ZnZr3N (Cmcm, orthorhombic) by r2SCAN meta-GGA => absorption of a small sphere in water (400 to 700 nm) 18 μm²/μm³, absorption of a small sphere in water (700 to 1350 nm) 5.4 μm²/μm³
SnPt7 (Fm-3m, cubic) by r2SCAN meta-GGA => elastic constant (C11) 300 GPa, elastic constant (C12) 216 GPa, elastic constant (C44) 53.7 GPa
Hf3Zr3TaN8 (R-3m) by r2SCAN meta-GGA => energy of formation -1.80 eV/atom
Bi6SrBa3Se13 (P2_1/m, monoclinic) by r²SCAN+rVV10 => nearest neighbours (Bi–Se) 2.71 Å, nearest neighbours (Sr–Se) 3.04 Å, nearest neighbours (Ba–Se) 3.27 Å
Ba2ScSbO6 (Fm-3m) by r2SCAN meta-GGA => electrons per atom (filled shells, Ba 5p) 5.9, band centre from the valence band top (filled shells, Ba 5p) -10.25 eV, electrons per atom (filled shells, Sc 3d) 1.3, band centre from the valence band top (filled shells, Sc 3d) -2.51 eV, electrons per atom (filled shells, Sb 5s) 0.7, band centre from the valence band top (filled shells, Sb 5s) -7.52 eV
NbPdSn (P63/mmc) by r2SCAN meta-GGA => quadrupole coupling size (Pd) 54.8 MHz, highest NQR line (Pd) 16.4 MHz, field gradient Vzz (Sn) 11.5 ×10²¹ V/m², field gradient's asymmetry (Sn) 0.00
VCdKCl6 (Cc, monoclinic) by r²SCAN+U+rVV10 => electrons per atom (filled shells, K 3p) 6.0, band centre from the valence band top (filled shells, K 3p) -11.85 eV, electrons per atom (filled shells, Cd 4d) 10, band centre from the valence band top (filled shells, Cd 4d) -7.07 eV, electrons per atom (filled shells, V 3d) 3.3, band centre from the valence band top (filled shells, V 3d) -1.74 eV
CuKHF6 (P1, triclinic) by r2SCAN meta-GGA => net moment 0.11 μB/atom
Sc2Ni2Be (C2/c) by r2SCAN meta-GGA => field gradient Vzz (Sc) 2.60 ×10²¹ V/m², field gradient's asymmetry (Sc) 0.59, quadrupole coupling size (Sc) 13.8 MHz, highest NQR line (Sc) 2.86 MHz, field gradient Vzz (Ni) 5.19 ×10²¹ V/m², field gradient's asymmetry (Ni) 0.81
La2Pd3Ga4Al (P-4m2) by r2SCAN meta-GGA => states at the Fermi level 0.53 per eV per atom
Zr3NiPt2ZnGa2 (Amm2) by r2SCAN meta-GGA => field gradient Vzz (Ni) 3.58 ×10²¹ V/m², field gradient's asymmetry (Ni) 0.77, quadrupole coupling size (Ni) 14.0 MHz, highest NQR line (Ni) 7.68 MHz, field gradient Vzz (Zn) -1.54 ×10²¹ V/m², field gradient's asymmetry (Zn) 0.95
AuAgSe (C2/m, monoclinic) by r2SCAN meta-GGA => nearest neighbours (Au–Se) 2.46 Å, nearest neighbours (Ag–Se) 2.69 Å
ZnZrO3 (zinc zirconate) (R-3c, rhombohedral) by r2SCAN meta-GGA => electron density of states mass 0.51 m_e, effective density of conduction states at 300 K 9.1e+18 per cm³, distance to the next conduction band 0.56 eV, hole mass 1.8 m_e, hole density of states mass 4.7 m_e, effective density of valence states at 300 K 2.6e+20 per cm³
Fe4Rh3Pt (Pmma) by r2SCAN meta-GGA => mean Bader charge (Fe) 0.71 e, mean Bader charge (Rh) -0.60 e, mean Bader charge (Pt) -1.03 e
Zn2RuPa (P2_1/m, monoclinic) by r2SCAN meta-GGA => absorption of a small sphere in water (400 to 700 nm) 12 μm²/μm³, absorption of a small sphere in water (700 to 1350 nm) 3.3 μm²/μm³
ZnPtSc (Cmcm, orthorhombic) by r2SCAN meta-GGA => reflectance (450 nm) 36 %, reflectance (550 nm) 47 %, reflectance (633 nm) 54 %, reflectance (650 nm) 55 %
Fe2ScP2 (I4/mmm, tetragonal), 57Fe Mössbauer spectroscopy by r2SCAN meta-GGA => isomer shift against α-iron (Fe) 0.16 mm/s, quadrupole splitting (Fe) -0.12 mm/s, field gradient Vzz (Fe) -0.70 ×10²¹ V/m², field gradient's asymmetry (Fe) 0.00
RuRhSr2O6 (R-3, rhombohedral) by r2SCAN meta-GGA => elastic constant (C11) 278 GPa, elastic constant (C12) 161 GPa, elastic constant (C13) 127 GPa, elastic constant (C33) 248 GPa, elastic constant (C44) 71.8 GPa, elastic constant (C14) 4.0 GPa
Ca3Ti2Si3O12 (Ia-3d) by r²SCAN+U => volume 11.3 Å³/atom
V3Nb2Cu15S20 (P-42m, tetragonal) by r2SCAN meta-GGA => volume 19.9 Å³/atom
wolframite-type nickel molybdate by HSE06 hybrid DFT => calculated least direct gap 3.35 eV; vs measured: band gap = 1.7 eV (polycrystal, 295 K, optical reflectance edge)
WPdYb2O6 (C2/m, monoclinic) by r²SCAN+U => magnetisation 0.18 T, spin polarisation at Fermi level -100 %
Hg2Ba3P4 (C2/m, monoclinic) by HSE06 hybrid DFT => calculated band gap with spin-orbit coupling 0.00 eV
Mo2TiSr3O9 (C2, monoclinic) by r²SCAN+U => electron mass (along [101]) 1.5 m_e, electron mass (at 20° from [10−1]) 5.6 m_e, electron mass (along b) 7.1 m_e